Calculated properties

LiHfCoGe [F-43m]; GGA-PBEsol; crystallographic density Dx: 10.05 g/cc; average nearest-neighbor distance: 2.572 Å; cell parameter a: 5.940 Å; average Co-site bond length (8 nearest neighbors): 2.572 Å
keatite (SiO₂), uniaxially strained by -1.5% along [001]; HSE06; calculated direct gap Eg,dir: 7.509 eV; vs lab value: unstrained SiO2 (P42/mnm): optical gap 8.75 eV (single crystal, 290 K, optical absorption threshold)
Ti₂RuNi₂Si₅ [P4mm]; r²SCAN; V/N: 12.7 Å^3/atom
CdGeO₃ [R-3c]; SevenNet-l3i5 (machine-learned potential); ΔEf: -1.32 eV per atom
BeCd₆Te₇ [R3]; r²SCAN; ΔEf: -0.54 eV per atom
AsS [P63mc]; HSE06+D3(BJ) (remark: doubtful: it includes the strain energy of another functional's geometry); ΔEf: 0.52 eV per atom; vs lab value: AsS (α, realgar, P21/c): formation enthalpy -31.8 kJ/mol (298.15 K)
ScGaInYN₄ [Pm]; AK13; average ε∞: 5.866; mean long-wavelength refractive index: 2.422
YCuSi [P4/nmm]; GGA-PBEsol; V/N: 17.9 Å^3/atom; vs lab value: YCuSi (P63/mmc): volume 18.49 Å³/atom (diffraction)
LiLuNiPb [F-43m], +0.5% biaxial strain in the (001) plane; GGA-PBEsol; V/N: 17.0 Å^3/atom
TaFeTe₂ [P3m1], ferromagnetic alignment; PBEsol+SOC; magnetization M: 0.21 Bohr magnetons per atom
ScBi₄Se₇ [P-3m1]; LDA (remark: doubtful: it includes the strain energy of another functional's geometry); ΔEf: -0.55 eV per atom
ScZrP₂ [Fd-3m]; MACE-MPA-0 (machine-learned potential); arithmetic mean of the Voigt and Reuss shear moduli: 82.48 GPa; modulus of elasticity (Hill average): 198.1 GPa; highest Γ-point phonon frequency of the simulation cell: 348.0 cm-1; total-energy difference E − E(ordered R-3m): 0.870 meV atom⁻¹; Poisson's ratio (Voigt–Reuss–Hill average): 0.201; longitudinal wave velocity of the polycrystalline aggregate: 7.002 km s⁻¹
Na₃Ca₃Sb₂Bi [P-62m]; PET-OMat-S (machine-learned potential); C44: 22.32 GPa; Poisson's ratio (Voigt–Reuss–Hill average): 0.236; longitudinal wave velocity of the polycrystalline aggregate: 3.782 km s⁻¹; polycrystalline transverse sound velocity: 2.224 km s⁻¹; Debye temperature from elastic constants: 236.6 K
Mg₂BeCd₃Te₆ [P3m1], (0001) in-plane biaxial strain of -1.5%, no out-of-plane cell relaxation; r²SCAN; CBM effective mass: 0.15 m_e
Pb₃Be₃S₂Se₄ [Cm], uniaxially strained by +1.5% along [010], zero transverse strain; HSE06; lowest photon energy hν with α ≥ 10 μm⁻¹: 2.558 eV; refractive index n (λ = 193 nm): 1.952; Im(ñ) at 193 nm: 2.051
LuHI₂ [P6₃/mmc]; LDA; CBM effective mass: 0.58 m_e
C₄H₁₁NO₂ [P2₁/c], at a pressure of 1.5 GPa; r²SCAN+D3(BJ); CBM effective mass: 1.13 m_e
Li₃PSe₄ [Pmn2₁], -2.4% (010) biaxial strain; r²SCAN+D3(BJ) (remark: doubtful); CBM effective mass: 0.86 m_e
Sn₈Ge₇Si [P3m1], +1% (11-20) biaxial strain; PET-OMat-S (machine-learned potential); energy relative to the unstrained structure: 1.673 meV atom⁻¹; mean in-plane stress (negative in compression): 0.889 GPa
HgBe3S3Te [R3m]; LAK (remark: doubtful: it includes the strain energy of another functional's geometry); ΔEf: -0.75 eV per atom
Li2CdTe2 [P21/m]; LDA; directionally averaged hole effective mass (harmonic mean): 0.503 m_e
Mg₄Pb₃S₆Se [R3m]; GGA-PBEsol; V/N: 27.4 Å^3/atom
C8H8N2O2 [C2/c]; rVV10 (remark: without LO-TO splitting); highest optical phonon frequency at Γ: 3126 cm-1
Co₃Al₃Si [R-3m]; PET-OMat-S (machine-learned potential); bulk elastic modulus: 160 GPa